First-principles data

[PBEsol] willemite-II Si3N4 in No. 220: bulk modulus = 261 GPa [lab value: Si3N4 (P63/m): bulk modulus = 270 GPa (equation of state)]
[r2SCAN] hexagonal CdTe (cadmium telluride) in No. 180: bulk modulus = 43 GPa [lab value: CdTe (F-43m): bulk modulus = 42.1 GPa]
[PBEsol] rhombohedral InAlO3 (indium aluminum oxide) in No. 161: bulk modulus = 181 GPa
[MACE-MPA-0 (machine-learned potential)] trigonal ordered Ga0.75Al0.25As0.75Sb0.25 in No. 156: bulk modulus = 57 GPa
[MACE-MPA-0 (machine-learned potential)] cubic Ba2BiNbO6 (barium bismuth niobium oxide) in No. 225: bulk modulus = 131 GPa
[PBE] trigonal Ga2AlN3 (gallium aluminum nitride) in No. 156: bulk modulus = 179 GPa
[PBEsol] B2 NiMn in No. 221: bulk modulus = 177 GPa
[MACE-MPA-0 (machine-learned potential)] Pb2TiSnO6 in P4/mmm: bulk modulus = 161 GPa
[MACE-MPA-0 (machine-learned potential)] monoclinic Hf3CrN4 (hafnium chromium nitride) in No. 12: bulk modulus = 216 GPa
[MACE-MPA-0 (machine-learned potential)] tetragonal Ba2MnCrO6 (barium manganese chromium oxide) in No. 123: bulk modulus = 108 GPa
[PET-OMAD-S (machine-learned potential)] tetragonal ordered ZrIn1.5Al1.5 in No. 115: bulk modulus = 92 GPa
[MACE-MPA-0 (machine-learned potential)] monoclinic ordered Mg2Cd0.5Hg0.5As2 in No. 6: bulk modulus = 49 GPa
[RPBE] tetragonal InNaO (indium sodium oxide) in No. 123: bulk modulus = 39 GPa
[EAM (force field)] tetragonal Fe-Pt-Pd compound Fe6PtPd5 in No. 123: bulk modulus = 180 GPa
[PBE] tetragonal ordered GaP0.25As0.5Sb0.25 in No. 121: bulk modulus = 58 GPa
[PBE] Li6CSe in P-6m2: bulk modulus = 35 GPa
[PBEsol] tetragonal ordered Ge0.75Si0.25 in No. 115: bulk modulus = 75 GPa
[PET-OMat-S (machine-learned potential)] rhombohedral ordered Cd0.5Hg0.5S0.5Te0.5 in No. 160: bulk modulus = 38 GPa
[optB88-vdW] zinc-blende CdSe: bulk modulus = 50 GPa [lab value: CdSe (P63mc): bulk modulus = 53 GPa]
[PBE+D3(BJ)] trigonal SbI3 in No. 162: bulk modulus = 11 GPa
[PBEsol] Mo in Im-3m: bulk modulus = 279 GPa [lab value: bulk modulus = 261 GPa (293 K)]
[PBEsol] Cd7Ge in P4/mmm: bulk modulus = 62 GPa
[PET-OMat-S (machine-learned potential)] trigonal TaWCN in No. 156: bulk modulus = 352 GPa
[PET-OMat-S (machine-learned potential)] GaPb3 in Fm-3m: bulk modulus = 37 GPa
[LDA] tetragonal ordered In0.25Al0.75Sb in No. 115: bulk modulus = 54 GPa
[PBE] CrN in I4/mmm: bulk modulus = 244 GPa [lab value: CrN (Pnma): bulk modulus = 262 GPa (powder, 295 K, synchrotron XRD in a diamond-anvil cell)]
[PBEsol] cubic SnO (tin oxide) in No. 225: bulk modulus = 106 GPa [lab value: SnO (P4/nmm): bulk modulus = 35 GPa (powder, energy-dispersive X-ray diffraction under pressure)]
[MACE-MPA-0 (machine-learned potential)] tetragonal Fe-Co-Pt-Ni compound Fe3CoPtNi in No. 99: bulk modulus = 183 GPa
[MACE-MPA-0 (machine-learned potential)] tetragonal Cs2HgBiCl6 (cesium mercury bismuth chloride) in No. 123: bulk modulus = 21 GPa
[MACE-MPA-0 (machine-learned potential)] trigonal Hg6S4SeTe in No. 156: bulk modulus = 42 GPa
[Tersoff (force field)] 2H-Si0.5Ge0.5: bulk modulus = 86 GPa
[SevenNet-0 (machine-learned potential)] vacancy-ordered double perovskite Rb2SnCl6 in Fm-3m: bulk modulus = 7 GPa